Computed values

## tetragonal VSb₂ (I4/mcm), -2% (110) biaxial strain
WC results
computed E_gap: 0.00 eV

## trigonal CsScCdBr₆ (P312)
r²SCAN results
computed E_gap: 3.41 eV

## orthorhombic HfSnO₄ (Cmmm)
mBJ results
computed E_gap: 4.18 eV

## monoclinic As₂Se₃ (C2/m), -1% uniaxial deformation along [010]
HSE06+D3(BJ) results
computed E_gap: 0.96 eV
experimental value: unstrained As2Se3 (P21/c): band gap 1.99 eV (single crystal, 10 K, electroabsorption)

## La2AgIn3 (P3m1), at 4.5 GPa
HSE06 results
computed E_gap: 0.00 eV

## monoclinic Zr₂VN₃ (C2/m)
HISS results
computed E_gap: 0.00 eV

## Cs2Cd2SSe2 (C2/m), +1% biaxial strain in the (100) plane
RS-DDH results
computed E_gap: 2.87 eV

## tetragonal Na₂MnGeS₄ (I4̄)
r2SCAN+rVV10 results
computed E_gap: 1.94 eV

## rhombohedral LiN₃ (R3̄m)
HSE06 results
computed E_gap: 5.12 eV

## PdHgF6 (R-3), on the lattice of NiHgF6
TASK results
computed E_gap: 2.22 eV

## SrAu2Al3 (P6/mmm)
HSE12 results
computed E_gap: 0.00 eV

## rhombohedral LaAsO₃ (R3m)
HSE06 results
computed E_gap: 5.31 eV